Calculated properties

| crystal | space group | case | functional | remark | result | expt. |
|---|---|---|---|---|---|---|
| YCl | - | sheet, +2.4% biaxial strain in its plane | DFT (PBE) | - | electronic DOS in a window of about ±0.2 eV centered on the Fermi energy 1.802 states/eV per atom | - |
| tetragonal Gd₂PdGa₁₀ | I4/mmm, tetragonal | - | PBE+U | - | a 4.399 Å; c-axis lattice parameter 26.38 Å | - |
| TiMoN | Imma | -1% uniaxial strain along [010] | PW91 | - | electronic DOS in a window of about ±0.2 eV centered on the Fermi energy 0.612 states/eV per atom | - |
| rhombohedral ZnSnAsSb | R3m, rhombohedral | +2% uniaxial strain parallel to [11̄00] | DFT (PBEsol) | - | mean transverse strain ε_trans -0.514 % | - |
| orthorhombic RuVO₄ | Cmmm, orthorhombic | - | LAK | doubtful: it includes the strain energy of another functional's geometry | formation energy per atom -1.95 eV per atom | - |
| monoclinic ZrMoSi₄ | P2, monoclinic | - | r2SCAN meta-GGA | - | electronic DOS in a window of about ±0.4 eV centered on the Fermi energy 0.264 states/eV per atom | - |
| monoclinic Ge₅Si₉ | Cm, monoclinic | - | GFN1-xTB (tight binding) | without LO-TO splitting | highest phonon wavenumber at q = 0 (without LO–TO splitting) 435 cm⁻¹ | - |
| Rb2MoO4 | C2/m | +1% uniaxial strain along [100] | DFT (PBE) | - | a 13.13 Å; lattice parameter b 6.369 Å; c-axis lattice parameter 7.997 Å; theoretical density 3.662 g/cm3; nearest-neighbor distance averaged over all atoms 2.097 Å; minimum first-shell distance around O 1.783 Å | unstrained Rb2MoO4 (C2/m): density 3.85 g/cm³ |
| pre-perovskite PbTiO3 | I4/m | - | DFT (PBE) | - | electron effective mass 1.09 m₀ | - |
| orthorhombic PtSi | Pnma | -1% biaxial strain in the (001) plane | DFT (PBEsol) | - | electronic DOS in a window of about ±0.2 eV centered on the Fermi energy 0.248 states/eV per atom | - |
| monoclinic ordered PtIrSi₀.₅Ge₁.₅ | Pm, monoclinic | - | r2SCAN meta-GGA | - | theoretical VBM–CBM gap 0.00 eV | - |
| AgTaO3 | R3c | - | MACE-MPA-0 (machine-learned potential) | - | formation energy per atom -2.15 eV per atom | - |
| trigonal TiSi₂C₃ | P3m1, trigonal | - | PET-OMat-S (machine-learned potential) | - | modulus of rigidity (Hill average) 84.61 GPa; Young's modulus (Voigt–Reuss–Hill average) 220.1 GPa; C11 365.6 GPa; C12 102.5 GPa; C13 79.09 GPa; C33 401.1 GPa | - |
| monoclinic Mg₅ZnO₆ | C2/m, monoclinic | - | DFT (PBE) | - | minimum first-shell distance around Mg 2.105 Å; d_max from Mg to its first coordination shell 2.134 Å | - |
| rhombohedral K₄CdP₂ | R3̄m, rhombohedral | +1% uniaxial strain parallel to [0001] | MACE-MPA-0 (machine-learned potential) | - | volume 36.1 Å^3/atom | - |
| 1T-TiSe₂ | - | under biaxial strain of -2.4% in the (0001) plane | r²SCAN+rVV10 | - | volume 21.4 Å^3/atom | unstrained TiSe2 (P-3m1): volume 21.60 Å³/atom (diffraction) |